r²SCAN+D3(BJ)-ATM predicts that ZrY₂MgN₄ (space group #121) has a lowest optical phonon at the zone centre (negative if imaginary) of 176.1 cm⁻¹, a mean electronic relative permittivity of 5.872, a long-wavelength refractive index (mean over directions) of 2.423 and a birefringence (extraordinary less ordinary index) of 0.051.
DFT-r2SCAN predicts that B19 IrW (-0.75% biaxial strain in the (100) plane) has a volume of 14.7 Å³ per atom. Experimentally, unstrained IrW (Pmma) has a volume of 14.78 Å³/atom (diffraction).